Simulation summary

When Ge₂N₂O (No. 44) (-0.8% (001) biaxial strain) is calculated with DFT-LDA, the volume is 13 Å³ per atom. In experiments on unstrained Ge2N2O (Cmc21), the volume is 13.68 Å³/atom (diffraction).

When Pd₅AgTa₄ (No. 65) is calculated with HSE12, the volume is 16 Å³ per atom.

We ran r2SCAN meta-GGA on CsClF₆ (No. 148) (+1.6% (0001) biaxial strain) and found that its volume is 18 Å³ per atom.

When GaInCuAuSe₄ (No. 82) is calculated with HSE06 hybrid DFT, the volume is 25 Å³ per atom.

We ran OFR2 on Ga₃BP₄ (No. 115) (+2.25% (001) biaxial strain) and found that its volume is 18 Å³ per atom.

We ran MACE-MPA-0 (machine-learned potential) on Co₅Ru (No. 65) and found that its volume is 11 Å³ per atom.

We ran HSE06+D3(BJ) on ZnTlF6 (P-1) and found that its volume is 15 Å³ per atom.

When SnHfO₄ (No. 31) is calculated with MACE-MPA-0 (machine-learned potential), the volume is 11 Å³ per atom.

When InAuS₂ (No. 166) is calculated with PET-MAD-S 1.6+D3(BJ) (machine-learned potential), the volume is 23 Å³ per atom.

When CdCN2 (I-42d) (+0.75% biaxial strain in the (100) plane) is calculated with HISS, the volume is 17 Å³ per atom. Experiment gives unstrained CdCN2 (R-3m) a volume of 13.10 Å³/atom (diffraction).

When Ga₄Cu₂Fe (No. 139) (-2% (100) biaxial strain) is calculated with r2SCAN meta-GGA, the volume is 13 Å³ per atom.

We ran OFR2 on MgHg₂SeTe₂ (No. 44) (at a pressure of 3 GPa) and found that its volume is 30 Å³ per atom.

We ran WC on ScKSe₂ (No. 166) and found that its volume is 25 Å³ per atom.

We ran r2SCAN meta-GGA on Al₂NiRu (No. 225) and found that its volume is 13 Å³ per atom.

When K4ZnSb2 (R-3m) is calculated with r2SCAN meta-GGA, the volume is 43 Å³ per atom.

When BeZn2S2Se (I-4m2) is calculated with DFT (PBEsol), the volume is 18 Å³ per atom.